Relaxed structures from a DFT study of Re on Pb's site in PbS (Fm-3m)

They can include metastable forms and reference structures, such as a clean host or a free molecule. Learned potentials proposed many of the starting structures, and made any amorphous part.

A periodic cell (Pb63ReS64, charge +5), relaxed in r2SCAN+rVV10:
128
Lattice="-11.8838 0 11.8838 0 11.8838 11.8838 -11.8838 11.8838 0" pbc="T T T"
Pb -2.974 2.975 0
Pb -5.941 5.941 0.003
Pb -8.912 8.91 0.003
Re -11.883 11.881 0.003
S -11.884 11.886 2.409
Pb -2.972 0.001 2.975
Pb -5.933 2.991 2.993
S -2.96 2.96 2.963
Pb -8.893 5.947 2.993
S -5.941 5.943 2.968
Pb -2.99 5.939 2.993
Pb -11.881 8.911 2.973
S -8.924 8.922 2.961
Pb -5.944 8.895 2.993
Pb -8.912 11.884 2.973
Pb -11.882 14.859 2.976
S -5.941 2.967 5.944
Pb -2.991 2.992 5.935
Pb -11.883 5.941 5.945
S -8.916 5.942 5.945
Pb -5.942 5.946 5.944
S -2.964 5.943 5.944
S -11.884 8.927 5.887
Pb -8.894 8.896 5.942
S -5.94 8.919 5.945
Pb -2.988 8.896 5.948
Pb -17.825 11.883 5.944
S -14.841 11.885 5.889
S -8.929 11.884 5.885
Pb -5.941 11.884 5.944
S -11.885 14.84 5.887
Pb -11.883 17.825 5.944
Pb -8.893 2.991 5.953
Pb -11.884 11.885 6.033
Pb -11.886 2.975 8.912
S -8.922 2.96 8.925
Pb -5.951 2.991 8.895
S -11.883 5.885 8.93
Pb -8.893 5.939 8.897
S -5.941 5.943 8.919
Pb -2.989 5.949 8.896
S -14.839 8.928 8.93
Pb -11.885 8.875 8.877
S -8.924 8.927 8.928
Pb -5.937 8.896 8.897
S -2.957 8.922 8.928
Pb -20.794 11.883 8.913
S -17.879 11.884 8.928
Pb -14.902 11.886 8.867
S -11.881 11.885 8.875
Pb -8.878 11.885 8.881
S -5.882 11.884 8.932
Pb -2.97 11.885 8.914
S -14.838 14.841 8.93
S -8.924 14.844 8.926
Pb -11.886 14.899 8.87
S -11.883 17.884 8.931
Pb -11.883 20.795 8.915
S -11.883 2.402 11.886
S -14.837 5.884 11.886
S -8.926 5.885 11.886
Pb -11.882 6.031 11.885
S -17.883 8.929 11.885
Pb -14.896 8.871 11.885
S -11.885 8.872 11.887
Pb -8.872 8.873 11.889
S -5.884 8.926 11.888
S -21.36 11.885 11.885
Pb -17.736 11.886 11.885
S -14.894 11.882 11.887
Pb -11.883 11.883 11.886
S -8.872 11.886 11.884
Pb -6.03 11.885 11.886
S -2.406 11.886 11.886
S -17.881 14.842 11.884
S -5.883 14.84 11.888
Pb -20.793 14.858 11.888
Pb -14.897 14.896 11.882
S -11.881 14.897 11.884
Pb -8.868 14.897 11.887
Pb -11.883 17.74 11.886
Pb -17.825 17.825 11.886
S -14.839 17.884 11.886
S -8.928 17.884 11.886
Pb -14.853 20.795 11.885
S -11.883 21.361 11.885
S -11.883 5.884 14.841
S -14.842 8.925 14.846
S -8.928 8.928 14.842
S -17.885 11.884 14.839
S -5.886 11.884 14.844
S -20.809 14.846 14.843
S -14.842 14.842 14.844
S -8.927 14.841 14.841
S -11.882 17.884 14.842
S -14.844 20.809 14.847
Pb -11.881 8.87 14.9
Pb -14.888 11.883 14.891
S -11.885 11.883 14.896
Pb -8.864 11.884 14.905
Pb -17.83 14.873 14.872
Pb -11.88 14.893 14.897
Pb -20.776 17.819 14.876
S -17.825 17.826 14.853
Pb -14.873 17.831 14.876
Pb -17.814 20.777 14.879
Pb -11.882 11.886 17.738
S -17.825 14.85 17.828
Pb -20.78 14.873 17.822
Pb -14.87 14.873 17.831
S -20.801 17.826 17.828
Pb -17.824 17.825 17.828
S -14.849 17.827 17.828
Pb -20.773 20.777 17.838
S -17.824 20.802 17.828
Pb -14.875 20.778 17.818
S -11.881 8.929 17.885
S -14.836 11.884 17.887
S -8.925 11.884 17.882
S -11.881 14.841 17.884
S -14.841 14.847 20.811
Pb -17.82 14.873 20.782
Pb -20.776 17.831 20.779
S -17.825 17.827 20.805
Pb -14.872 17.82 20.779
S -20.806 20.809 20.808
Pb -17.834 20.778 20.777
S -11.882 11.885 21.363

A periodic cell (Pb26ReS27, charge +5), relaxed in r2SCAN+rVV10:
54
Lattice="8.9129 0 -8.9129 0 8.9129 -8.9129 8.9129 8.9129 0" pbc="T T T"
S 8.98 8.874 -15.417
Pb 8.904 11.806 -14.865
S 14.93 14.829 -14.887
S 11.91 11.833 -14.833
Pb 11.909 14.77 -14.826
Pb 8.889 8.869 -11.961
Pb 11.999 17.786 -11.989
S 8.926 5.894 -11.858
S 5.987 8.867 -11.882
S 11.954 8.874 -11.917
S 14.906 11.829 -11.887
S 8.933 11.85 -11.866
Pb 11.927 11.884 -11.934
Pb 14.832 14.769 -11.943
S 11.877 14.833 -11.838
Pb 8.884 5.96 -8.973
S 8.778 8.863 -8.978
Pb 8.881 11.76 -8.98
S 8.925 2.255 -8.889
S 5.938 5.902 -8.933
S 11.875 5.863 -8.885
Pb 14.797 5.944 -8.929
Re 0.345 8.874 -8.947
S 2.548 8.872 -8.942
Pb 5.935 8.87 -8.928
Pb 12.009 8.866 -8.931
S 14.803 8.874 -8.899
S 5.941 11.849 -8.929
Pb 14.79 11.799 -8.935
Pb 3.048 11.922 -8.928
S 11.873 11.883 -8.878
Pb 11.968 14.733 -8.92
S 8.928 15.495 -8.881
Pb 8.858 8.859 -6.058
S 6.024 2.919 -5.971
Pb 14.862 8.868 -5.994
Pb 2.995 2.971 -5.915
S 2.992 5.927 -5.925
Pb 5.929 5.877 -5.942
S 8.952 5.911 -5.907
Pb 3.04 8.868 -5.853
S 5.952 8.874 -5.931
S 11.905 8.88 -5.896
S 8.959 11.848 -5.917
Pb 5.927 11.861 -5.949
Pb 8.907 14.833 -5.942
Pb 5.918 2.969 -3.031
Pb 3.015 5.857 -3.018
S 5.986 5.908 -2.978
Pb 8.923 5.925 -3.01
Pb 8.918 11.826 -3.029
S 2.97 2.916 -2.919
Pb 5.947 8.87 -2.933
S 9.06 8.875 -2.365

A periodic cell (Pb26ReS27, charge +5), relaxed in HSE06:
54
Lattice="8.9129 0 -8.9129 0 8.9129 -8.9129 8.9129 8.9129 0" pbc="T T T"
S 8.891 8.91 -15.427
S 11.885 11.87 -14.86
S 14.895 14.874 -14.906
Pb 8.91 5.961 -14.826
Pb 8.905 11.856 -14.836
Pb 14.826 11.921 -14.836
Pb 11.915 14.807 -14.827
S 8.891 5.938 -11.884
S 5.95 8.906 -11.889
Pb 8.938 8.922 -11.875
S 11.898 8.915 -11.899
S 8.9 11.888 -11.88
Pb 11.908 11.923 -11.915
S 14.862 11.857 -11.883
Pb 14.83 14.811 -11.912
S 11.839 14.873 -11.852
Pb 11.918 17.822 -11.916
S 8.913 2.34 -8.92
S 5.951 5.934 -8.941
S 11.876 5.935 -8.902
Pb 3.009 5.956 -8.923
Pb 8.923 5.999 -8.906
Pb 14.838 5.966 -8.904
S 2.406 8.908 -8.942
Pb 5.956 8.92 -8.894
S 8.916 8.914 -8.917
Pb 11.875 8.914 -8.94
S 15.424 8.918 -8.897
Pb 8.91 11.831 -8.925
Pb 2.996 11.859 -8.923
S 5.955 11.89 -8.933
S 11.879 11.89 -8.898
Pb 14.821 11.872 -8.915
S 8.917 15.48 -8.921
Re 8.914 17.821 -8.915
S 5.991 2.952 -5.986
S 8.931 5.935 -5.958
S 2.966 5.969 -5.957
Pb 2.966 8.913 -5.954
Pb 8.892 8.911 -5.957
S 8.937 11.888 -5.956
Pb 5.915 0 -5.916
Pb 2.999 3.016 -5.924
Pb 5.923 5.907 -5.918
S 5.93 8.914 -5.939
S 11.881 8.918 -5.95
Pb 5.922 3.017 -3.002
Pb 3.003 5.91 -2.995
S 5.946 5.956 -2.977
Pb 8.933 5.968 -2.994
Pb 5.95 8.919 -2.967
Pb 8.918 11.867 -3.009
S 2.934 2.95 -2.931
S 8.94 8.916 -2.409

A periodic cell (Pb26ReS27, charge +3, net moment 2 μB), relaxed in HSE06:
54
Lattice="8.9129 0 -8.9129 0 8.9129 -8.9129 8.9129 8.9129 0" pbc="T T T"
S 8.892 8.91 -15.388
S 11.892 11.858 -14.856
Pb 11.89 14.818 -14.853
S 14.874 14.888 -14.896
Pb 14.843 11.918 -14.846
Pb 8.923 2.983 -11.865
S 8.894 5.985 -11.867
Pb 2.995 8.912 -11.905
S 5.946 8.905 -11.892
Pb 8.941 8.919 -11.872
S 11.898 8.913 -11.9
Pb 14.878 8.922 -11.865
S 8.907 11.836 -11.852
S 14.86 11.838 -11.885
Pb 11.9 11.919 -11.902
Pb 14.856 14.822 -11.889
Pb 8.93 14.853 -11.86
S 11.85 14.888 -11.872
S 8.916 2.454 -8.916
Pb 5.967 2.982 -8.909
Pb 11.862 2.975 -8.923
S 5.967 5.982 -8.939
Pb 8.921 5.962 -8.909
S 11.847 5.985 -8.913
S 2.446 8.91 -8.939
Pb 5.96 8.918 -8.891
S 8.916 8.916 -8.917
Pb 11.872 8.914 -8.94
S 15.383 8.912 -8.9
S 5.978 11.836 -8.926
S 11.858 11.839 -8.902
Pb 8.915 11.874 -8.918
Pb 11.87 14.847 -8.923
Pb 5.973 14.853 -8.904
S 8.911 15.368 -8.924
S 5.976 2.935 -5.967
Pb 8.908 2.977 -5.972
S 2.966 5.985 -5.956
S 8.921 5.986 -5.989
Pb 2.953 8.908 -5.968
Pb 8.893 8.912 -5.961
S 8.933 11.835 -5.974
Pb 8.91 14.846 -5.964
Pb 2.979 3.006 -5.941
Pb 5.936 5.911 -5.93
S 5.93 8.913 -5.938
S 11.882 8.921 -5.947
Pb 14.838 8.913 -5.928
Pb 5.946 3.01 -2.975
Pb 2.991 5.913 -2.984
S 5.935 5.966 -2.985
S 2.952 2.935 -2.945
S 8.936 8.913 -2.45
Re 8.914 8.911 -0.006

A periodic cell (Pb26ReS27, charge +2, net moment 3 μB), relaxed in HSE06:
54
Lattice="8.9129 0 -8.9129 0 8.9129 -8.9129 8.9129 8.9129 0" pbc="T T T"
S 8.921 8.91 -15.358
S 11.892 11.871 -14.858
S 14.886 14.872 -14.905
Pb 14.849 11.9 -14.85
Pb 11.899 14.844 -14.847
Pb 8.917 2.962 -11.866
S 8.892 5.97 -11.867
S 5.948 8.907 -11.884
Pb 8.93 8.917 -11.887
Pb 11.896 11.898 -11.897
S 14.854 11.86 -11.894
Pb 14.857 14.845 -11.888
Pb 8.919 14.875 -11.854
S 11.841 14.871 -11.86
S 11.833 8.911 -11.844
S 8.898 11.847 -11.85
S 8.917 2.441 -8.917
Pb 5.967 2.961 -8.919
Pb 11.861 2.957 -8.919
Pb 2.96 5.955 -8.909
S 5.967 5.969 -8.938
Pb 8.927 5.997 -8.907
S 11.841 5.973 -8.908
S 2.474 8.911 -8.912
Pb 5.947 8.919 -8.909
S 8.916 8.916 -8.916
Pb 11.889 8.915 -8.926
S 15.351 8.911 -8.925
S 5.982 11.848 -8.932
Pb 8.914 11.841 -8.917
S 11.855 11.85 -8.899
Pb 5.977 14.873 -8.916
S 8.909 15.381 -8.925
S 5.981 2.952 -5.983
Pb 8.918 2.955 -5.973
Pb 0.013 5.955 -5.959
S 2.971 5.962 -5.952
S 8.923 5.973 -5.994
S 5.992 8.911 -5.997
S 11.879 8.918 -5.961
S 8.932 11.85 -5.977
Pb 5.941 0.003 -5.939
Pb 2.982 2.986 -5.935
Pb 5.942 5.928 -5.93
Pb 2.968 8.911 -5.948
Pb 8.91 8.916 -5.942
Pb 2.982 0.005 -2.981
Pb 5.935 2.987 -2.981
Pb 2.989 5.93 -2.978
S 5.932 5.952 -2.988
Pb 5.948 8.914 -2.968
S 2.936 2.953 -2.939
S 8.903 8.912 -2.482
Re 8.913 8.911 -0.006

A periodic cell (Pb26ReS27, charge +1, net moment 2 μB), relaxed in HSE06 with forces of up to 0.11 eV/Å left:
54
Lattice="8.9129 0 -8.9129 0 8.9129 -8.9129 8.9129 8.9129 0" pbc="T T T"
Pb 11.901 11.891 -17.791
S 8.877 8.883 -15.408
S 11.863 11.884 -14.882
S 14.837 14.851 -14.933
Pb 5.993 8.927 -14.847
Pb 11.922 8.926 -14.826
Pb 8.956 11.888 -14.849
Pb 14.888 11.918 -14.812
Pb 11.945 14.858 -14.803
S 8.853 5.927 -11.923
S 5.888 8.891 -11.942
S 11.815 8.905 -11.92
Pb 14.896 8.928 -11.852
S 8.862 11.833 -11.913
S 14.809 11.845 -11.934
Pb 5.976 11.894 -11.861
Pb 11.935 11.919 -11.86
S 11.811 14.851 -11.908
Pb 8.953 2.982 -11.823
Pb 11.93 5.946 -11.839
Pb 5.988 5.964 -11.847
Pb 2.988 8.929 -11.842
Pb 8.976 8.947 -11.822
Pb 8.96 14.878 -11.814
S 8.876 2.416 -8.955
S 5.912 5.928 -8.976
S 2.424 8.886 -8.955
S 15.315 8.876 -8.974
S 5.918 11.828 -8.968
S 8.874 15.376 -8.961
Pb 6.011 2.982 -8.883
S 11.828 5.922 -8.936
Pb 2.989 5.974 -8.866
Pb 8.977 6.016 -8.856
Pb 6.012 8.946 -8.859
S 8.935 8.937 -8.898
Pb 11.909 8.948 -8.874
S 11.829 11.835 -8.921
Pb 8.966 11.896 -8.867
Pb 6.017 14.874 -8.875
S 5.941 2.944 -6.013
S 8.896 5.917 -6.006
S 2.931 5.953 -5.989
S 5.912 8.905 -6.016
S 11.823 8.927 -6.007
S 8.912 11.834 -6
Pb 3.027 3.004 -5.895
Pb 5.996 5.945 -5.905
Pb 0.055 5.974 -5.932
Pb 8.96 8.95 -5.924
S 2.905 2.944 -2.978
S 5.889 5.931 -3.029
S 8.856 8.877 -2.517
Re 8.886 8.903 -0.033

A periodic cell (Pb26ReS27, charge +4, net moment 1 μB), relaxed in HSE06:
54
Lattice="8.9129 0 -8.9129 0 8.9129 -8.9129 8.9129 8.9129 0" pbc="T T T"
Pb 14.874 14.878 -17.814
S 8.891 8.909 -15.409
Pb 8.911 5.957 -14.863
S 11.897 11.867 -14.853
S 14.896 14.878 -14.91
Pb 14.832 11.914 -14.842
Pb 11.904 14.816 -14.843
S 8.887 5.955 -11.868
S 5.947 8.907 -11.895
Pb 8.929 8.917 -11.872
S 11.903 8.913 -11.899
S 8.897 11.864 -11.858
Pb 11.904 11.914 -11.915
S 14.856 11.855 -11.89
Pb 14.85 14.818 -11.898
Pb 8.933 14.879 -11.869
S 11.836 14.877 -11.852
S 8.915 2.402 -8.919
Pb 2.972 5.958 -8.925
S 5.967 5.953 -8.946
Pb 8.925 5.989 -8.908
S 11.855 5.956 -8.903
S 2.426 8.91 -8.939
Pb 5.963 8.915 -8.898
S 8.916 8.914 -8.918
Pb 11.869 8.912 -8.936
S 15.406 8.914 -8.902
Pb 8.91 11.838 -8.925
S 5.975 11.868 -8.937
S 11.863 11.871 -8.894
Pb 14.861 11.869 -8.911
S 8.915 15.423 -8.921
S 5.993 2.948 -5.988
Pb 8.901 2.947 -5.965
S 2.974 5.97 -5.95
S 8.934 5.959 -5.983
Pb 2.959 8.912 -5.965
Pb 8.904 8.911 -5.962
S 8.944 11.868 -5.974
Pb 2.985 3.008 -5.937
Pb 5.929 5.912 -5.921
S 5.928 8.913 -5.941
S 11.884 8.918 -5.945
Pb 14.842 8.913 -5.931
Pb 5.93 3.01 -2.992
Pb 3 5.913 -2.993
S 5.933 5.958 -2.987
Pb 5.96 8.915 -2.959
Pb 11.904 8.913 -2.992
Pb 8.923 11.869 -2.971
S 2.934 2.947 -2.93
S 8.941 8.914 -2.433
Pb 2.959 2.947 -0.021
Re 8.915 8.912 -0.007

A periodic cell (Pb26ReS27, charge +1), relaxed in HSE06:
54
Lattice="8.9129 0 -8.9129 0 8.9129 -8.9129 8.9129 8.9129 0" pbc="T T T"
S 8.99 8.951 -15.311
S 11.95 11.893 -14.804
S 14.936 14.893 -14.843
Pb 8.877 8.843 -11.958
Pb 11.836 11.869 -11.927
Pb 14.803 14.807 -11.946
S 8.942 6.009 -11.822
S 6.025 8.904 -11.82
S 11.917 8.929 -11.796
S 8.965 11.902 -11.793
S 14.932 11.873 -11.836
S 11.908 14.897 -11.82
Pb 8.86 5.84 -8.986
Pb 5.877 8.863 -8.964
Pb 11.809 8.87 -8.979
Pb 8.855 11.718 -8.99
Pb 14.843 11.816 -8.973
Pb 11.782 14.841 -8.962
S 8.971 2.505 -8.858
S 6.049 6.02 -8.899
S 11.91 6.036 -8.872
Re 0.041 8.921 -8.905
S 8.903 8.857 -8.941
S 2.551 8.963 -8.864
S 15.42 8.951 -8.889
S 6.047 11.89 -8.882
S 11.905 11.896 -8.859
S 8.964 15.404 -8.889
Pb 8.873 2.913 -6.052
Pb 8.873 14.834 -6.063
Pb 5.896 5.9 -5.987
Pb 11.851 5.922 -5.993
Pb 8.861 8.845 -6.034
Pb 2.911 8.9 -6.025
Pb 14.838 8.882 -6.029
Pb 11.826 11.85 -6.008
Pb 5.911 11.864 -6.005
S 6.026 2.965 -5.915
S 3.03 5.984 -5.906
S 8.977 6.012 -5.942
S 6.055 8.917 -5.922
S 11.953 8.934 -5.896
S 8.978 11.896 -5.914
Pb 5.89 2.956 -3.029
Pb 2.944 5.902 -3.029
Pb 8.869 5.925 -2.975
Pb 5.923 8.879 -2.994
Pb 11.829 8.884 -3
Pb 8.865 11.808 -2.999
S 3.013 2.969 -2.904
S 5.985 5.949 -2.94
S 8.961 8.946 -2.417
Pb 5.944 5.941 -0.056
Pb 2.878 2.924 -0.047

A periodic cell (Pb26ReS27, charge +1, net moment 4 μB), relaxed in HSE06:
54
Lattice="8.9129 0 -8.9129 0 8.9129 -8.9129 8.9129 8.9129 0" pbc="T T T"
S 8.974 8.926 -15.318
S 14.932 14.872 -14.85
S 11.953 11.88 -14.808
Pb 8.879 8.875 -11.892
Pb 11.833 11.869 -11.942
S 14.905 11.868 -11.851
Pb 14.808 14.817 -11.948
S 8.933 5.981 -11.844
S 6.009 8.899 -11.836
S 11.92 8.917 -11.822
S 8.942 11.89 -11.831
S 11.907 14.877 -11.825
Pb 11.806 2.953 -8.969
Pb 8.871 5.92 -8.971
Pb 5.951 8.877 -8.962
Pb 11.828 8.879 -8.98
Pb 8.865 11.864 -8.978
Pb 14.848 11.854 -8.975
Pb 11.808 14.828 -8.962
S 8.963 2.462 -8.876
S 6.008 5.974 -8.91
S 11.937 5.993 -8.869
Re 0.045 8.925 -8.886
S 2.528 8.931 -8.872
S 8.904 8.889 -8.938
S 15.397 8.924 -8.895
S 6.008 11.877 -8.903
S 11.936 11.878 -8.862
S 8.959 15.388 -8.89
Pb 8.871 2.949 -6.035
Pb 5.904 5.902 -5.993
Pb 11.851 5.922 -5.989
Pb 2.932 8.888 -5.996
Pb 8.86 8.877 -6.011
Pb 14.845 8.888 -6.006
Pb 5.9 11.866 -6.004
Pb 11.84 11.853 -5.998
Pb 8.879 14.825 -6.034
S 6.028 2.961 -5.931
S 3.032 5.974 -5.903
S 8.978 5.984 -5.913
S 6.023 8.911 -5.925
S 11.946 8.921 -5.901
S 8.985 11.876 -5.901
Pb 5.893 2.954 -3.036
Pb 2.934 5.905 -3.027
Pb 8.875 5.926 -2.98
Pb 5.926 8.888 -3.001
Pb 11.835 8.889 -2.996
Pb 8.866 11.853 -2.992
S 3.002 2.965 -2.902
S 5.98 5.942 -2.949
S 8.95 8.93 -2.446
Pb 5.949 5.926 -0.053

A periodic cell (Pb26ReS27, charge -1), relaxed in HSE06 with forces of up to 0.12 eV/Å left:
54
Lattice="8.9129 0 -8.9129 0 8.9129 -8.9129 8.9129 8.9129 0" pbc="T T T"
Pb 11.9 11.864 -17.769
S 8.815 8.909 -15.44
Pb 6.009 8.916 -14.859
S 11.835 11.892 -14.908
S 14.82 14.863 -14.924
Pb 8.976 11.859 -14.845
Pb 11.954 14.833 -14.796
S 5.863 8.914 -11.968
S 11.821 8.915 -11.984
S 14.793 11.873 -11.955
S 8.849 5.966 -11.924
S 8.85 11.854 -11.937
S 11.821 14.863 -11.928
Pb 8.977 2.963 -11.765
Pb 6.016 5.972 -11.823
Pb 2.977 8.919 -11.824
Pb 9.015 8.913 -11.808
Pb 14.944 8.934 -11.801
Pb 5.999 11.868 -11.833
Pb 11.941 11.909 -11.823
Pb 8.972 14.867 -11.762
S 8.829 2.434 -8.997
S 5.925 5.96 -8.983
S 2.392 8.931 -9.018
S 15.278 8.879 -9.009
S 5.889 11.838 -8.982
S 11.801 11.884 -8.954
S 8.868 15.332 -8.969
Pb 6.065 2.965 -8.858
Pb 2.992 5.995 -8.855
S 11.835 5.966 -8.95
S 8.938 8.905 -8.895
Pb 11.964 8.922 -8.868
Pb 8.973 11.851 -8.862
Pb 6.068 14.864 -8.864
Pb 9.005 5.972 -8.822
Pb 6.027 8.909 -8.82
S 5.898 2.958 -6.01
S 8.885 5.929 -6.001
S 2.925 5.956 -5.994
S 5.848 8.913 -6.01
S 11.794 8.932 -6.037
S 8.878 11.855 -6.018
Pb 3.022 3.001 -5.901
Pb 6.016 5.926 -5.889
Pb 0.068 5.993 -5.935
Pb 3.008 8.913 -5.914
Pb 8.968 8.924 -5.869
Pb 6.009 11.903 -5.894
S 2.908 2.961 -3.022
S 5.879 5.945 -3.039
Pb 3.03 5.932 -2.908
S 8.822 8.884 -2.548
Re 8.911 8.909 -0.007

A periodic cell (Pb26ReS27, charge -1, net moment 2 μB), relaxed in HSE06:
54
Lattice="8.9129 0 -8.9129 0 8.9129 -8.9129 8.9129 8.9129 0" pbc="T T T"
Pb 11.877 11.895 -17.782
S 8.885 8.913 -15.402
Pb 6.023 8.917 -14.862
Pb 8.962 11.892 -14.87
S 11.87 11.873 -14.875
S 14.845 14.862 -14.921
Pb 14.903 11.911 -14.823
Pb 11.941 14.843 -14.805
Pb 5.975 5.957 -11.86
S 8.85 5.961 -11.937
S 5.897 8.908 -11.938
S 11.838 8.91 -11.923
Pb 5.973 11.881 -11.861
S 8.855 11.86 -11.932
S 14.803 11.865 -11.942
S 11.824 14.862 -11.901
Pb 8.951 2.992 -11.809
Pb 2.973 8.918 -11.809
Pb 8.973 8.921 -11.832
Pb 11.922 11.913 -11.843
Pb 8.956 14.842 -11.806
S 8.873 2.443 -8.956
S 5.902 5.961 -8.981
S 15.297 8.905 -8.979
S 5.899 11.853 -8.976
S 8.87 15.379 -8.965
Pb 6.022 2.994 -8.883
Pb 2.971 5.935 -8.865
Pb 8.958 5.934 -8.876
S 11.857 5.959 -8.923
S 2.429 8.917 -8.946
Pb 6.003 8.92 -8.863
S 8.926 8.913 -8.908
Pb 11.882 8.912 -8.874
Pb 8.959 11.895 -8.874
S 11.856 11.875 -8.918
Pb 6.027 14.837 -8.879
S 5.936 2.955 -6.004
Pb 0.054 5.938 -5.953
S 2.953 5.947 -5.967
S 8.913 5.95 -5.978
S 5.907 8.909 -5.995
Pb 8.958 8.913 -5.952
S 11.835 8.911 -5.994
S 8.915 11.873 -5.972
Pb 3.024 2.985 -5.895
Pb 5.995 5.922 -5.91
Pb 3.014 8.915 -5.905
S 2.915 2.956 -2.983
S 5.886 5.948 -3.033
Pb 3.01 5.923 -2.928
Pb 5.985 8.921 -2.938
S 8.854 8.908 -2.534
Re 8.881 8.911 -0.037

A periodic cell (Pb26ReS27, charge +5), relaxed in DD-RSH-CAM:
54
Lattice="8.9129 0 -8.9129 0 8.9129 -8.9129 8.9129 8.9129 0" pbc="T T T"
S 8.89 8.91 -15.427
S 11.884 11.87 -14.861
S 14.898 14.876 -14.908
Pb 8.912 5.966 -14.833
Pb 8.907 11.852 -14.844
Pb 14.831 11.92 -14.84
Pb 11.913 14.812 -14.829
S 8.891 5.94 -11.88
Pb 3.002 8.91 -11.913
S 5.954 8.905 -11.884
Pb 8.94 8.922 -11.872
S 11.897 8.915 -11.898
S 8.899 11.885 -11.877
Pb 11.904 11.921 -11.911
S 14.864 11.858 -11.882
Pb 14.833 14.816 -11.909
S 11.836 14.874 -11.85
S 8.913 2.342 -8.92
S 5.955 5.937 -8.941
S 11.872 5.937 -8.901
Pb 3.002 5.961 -8.92
Pb 8.923 6.006 -8.906
Pb 14.845 5.971 -8.907
S 2.408 8.908 -8.942
Pb 5.96 8.919 -8.893
S 8.916 8.914 -8.917
Pb 11.871 8.913 -8.941
S 15.424 8.918 -8.897
Pb 8.909 11.825 -8.925
Pb 2.988 11.855 -8.922
S 5.959 11.887 -8.934
S 11.875 11.887 -8.897
Pb 14.828 11.868 -8.917
S 8.917 15.478 -8.92
Re 8.914 17.822 -8.916
S 5.993 2.951 -5.988
S 8.931 5.938 -5.962
S 2.965 5.969 -5.957
Pb 2.963 8.914 -5.957
Pb 8.891 8.91 -5.96
S 11.876 8.919 -5.954
S 8.937 11.885 -5.96
Pb 5.918 0 -5.92
Pb 2.996 3.011 -5.926
Pb 5.927 5.908 -5.923
S 5.932 8.914 -5.939
Pb 5.923 3.012 -3
Pb 2.999 5.91 -2.991
S 5.946 5.955 -2.976
Pb 8.93 5.974 -2.987
Pb 5.953 8.918 -2.964
Pb 8.917 11.863 -3.002
S 2.931 2.949 -2.929
S 8.94 8.916 -2.41

A periodic cell (Pb26ReS27, charge +3, net moment 2 μB), relaxed in DD-RSH-CAM:
54
Lattice="8.9129 0 -8.9129 0 8.9129 -8.9129 8.9129 8.9129 0" pbc="T T T"
S 8.896 8.908 -15.382
S 11.892 11.858 -14.855
Pb 11.891 14.825 -14.856
S 14.877 14.89 -14.9
Pb 14.844 11.914 -14.844
S 8.897 5.979 -11.866
S 5.949 8.903 -11.887
Pb 8.936 8.919 -11.876
S 11.886 8.911 -11.888
S 8.909 11.842 -11.854
S 14.864 11.839 -11.881
Pb 11.902 11.914 -11.901
Pb 14.857 14.829 -11.89
Pb 8.922 14.875 -11.855
S 11.846 14.89 -11.869
S 8.914 2.433 -8.918
Pb 5.97 2.961 -8.911
S 5.97 5.977 -8.937
Pb 8.923 5.968 -8.91
S 11.849 5.979 -8.916
S 2.453 8.909 -8.935
Pb 5.957 8.92 -8.896
S 8.916 8.915 -8.917
Pb 11.876 8.913 -8.935
S 15.376 8.913 -8.903
S 5.978 11.843 -8.924
S 11.856 11.845 -8.902
Pb 8.914 11.869 -8.918
Pb 5.976 14.873 -8.91
Pb 11.867 14.868 -8.916
S 8.914 15.388 -8.921
S 5.978 2.935 -5.97
Pb 8.908 2.954 -5.977
S 2.963 5.984 -5.957
S 8.918 5.979 -5.987
Pb 2.948 8.906 -5.973
S 5.942 8.912 -5.951
Pb 8.898 8.914 -5.956
S 11.879 8.922 -5.951
S 8.933 11.842 -5.976
Pb 8.915 14.867 -5.966
Pb 5.938 0.002 -5.939
Pb 2.98 3.001 -5.938
Pb 5.931 5.912 -5.927
Pb 2.982 0.005 -2.98
Pb 0.01 2.962 -2.95
Pb 5.942 3.005 -2.978
Pb 2.993 5.912 -2.988
S 5.934 5.965 -2.985
S 2.951 2.935 -2.942
Pb 5.971 8.919 -2.949
S 8.932 8.914 -2.457
Pb 2.946 2.955 -0.011
Re 8.914 8.911 -0.007

A periodic cell (Pb26ReS27, charge +2, net moment 3 μB), relaxed in DD-RSH-CAM:
54
Lattice="8.9129 0 -8.9129 0 8.9129 -8.9129 8.9129 8.9129 0" pbc="T T T"
S 8.922 8.91 -15.356
S 11.893 11.87 -14.857
Pb 14.852 11.9 -14.852
S 14.888 14.874 -14.907
Pb 11.899 14.846 -14.846
Pb 8.916 2.962 -11.865
S 8.891 5.972 -11.866
S 5.948 8.907 -11.884
Pb 8.929 8.916 -11.89
Pb 11.894 11.898 -11.894
S 14.854 11.859 -11.894
Pb 14.856 14.846 -11.888
Pb 8.917 14.874 -11.855
S 11.839 14.873 -11.858
S 11.832 8.911 -11.844
S 8.897 11.845 -11.849
S 8.917 2.44 -8.917
Pb 5.968 2.96 -8.92
Pb 11.861 2.958 -8.917
Pb 2.959 5.955 -8.907
S 5.967 5.971 -8.939
Pb 8.927 5.995 -8.908
S 11.84 5.974 -8.907
S 2.476 8.911 -8.911
Pb 5.944 8.918 -8.909
S 8.916 8.916 -8.916
Pb 11.893 8.915 -8.926
S 15.349 8.911 -8.926
S 5.982 11.846 -8.933
Pb 8.915 11.843 -8.917
S 11.855 11.849 -8.899
Pb 5.977 14.873 -8.917
S 8.909 15.381 -8.925
S 5.983 2.95 -5.985
Pb 8.919 2.956 -5.973
Pb 0.014 5.955 -5.96
S 2.972 5.963 -5.951
S 8.924 5.975 -5.994
S 5.993 8.911 -5.998
S 11.879 8.918 -5.961
S 8.933 11.848 -5.978
Pb 5.942 0.003 -5.941
Pb 2.983 2.985 -5.935
Pb 5.943 5.928 -5.932
Pb 2.971 8.912 -5.946
Pb 8.91 8.916 -5.939
Pb 2.981 0.004 -2.979
Pb 5.935 2.984 -2.981
Pb 2.987 5.929 -2.976
S 5.932 5.953 -2.989
Pb 5.945 8.914 -2.97
S 2.935 2.951 -2.938
S 8.902 8.912 -2.484
Re 8.913 8.911 -0.006
